DFT results

Experimentally, unstrained Zr2Si (I4/mcm) has a volume of 19.39 Å³/atom (diffraction).
Q: What does rMS-RPBEl give for dizirconium silicide (space group I4/mcm, tetragonal) ([001] axis strained uniaxially by +1.5%)?
A: The mean atomic volume is 19.6 A^3/atom.

Task: estimate the r2SCAN meta-GGA result for Mg2Hg2Zn3S7 (space group Cm, monoclinic).
Answer: mean atomic volume 22.1 A^3/atom